Calculations on K2HfTeO6 [#225] with HSE06 yield a calculated smallest direct gap of 4.49 eV.
With HSE06, we obtain for K4SiO4 [#15] a calculated smallest direct gap of 4.64 eV.
With HSE06, we obtain for Fe2TiSi [#225] a calculated smallest direct gap of 2.11 eV. Experiment gives Fe2TiSi (full Heusler L2_1, Fm-3m) a band gap of 0.4 eV (film, 300 K, optical absorption).
With HSE06, we obtain for Cs2GeF6 [#225] a calculated smallest direct gap of 8.74 eV.
Calculations on Tl4UO5 [#87] with HSE06 yield a calculated smallest direct gap of 2.77 eV.
Calculations on Na3LuI6 [#163] with HSE06 yield a calculated smallest direct gap of 4.78 eV.
Calculations on NaLaSe2 [#166] with HSE06 yield a calculated smallest direct gap of 3.40 eV.
Calculations on K3BrCl2 [#139] with r2SCAN+rVV10 yield a calculated smallest direct gap of 5.35 eV.
Calculations on NdPaN2Se [#58] with HSE06 (remark: 4f levels left out) yield a calculated smallest direct gap of 2.18 eV.
With HSE06, we obtain for BaAg2GeS4 [I-42m] a calculated smallest direct gap of 2.09 eV.
Calculations on CuScTe2 [#122] with HSE06 yield a calculated smallest direct gap of 1.98 eV.
With HSE06, we obtain for PbSi2O5 [#31] a calculated smallest direct gap of 5.30 eV.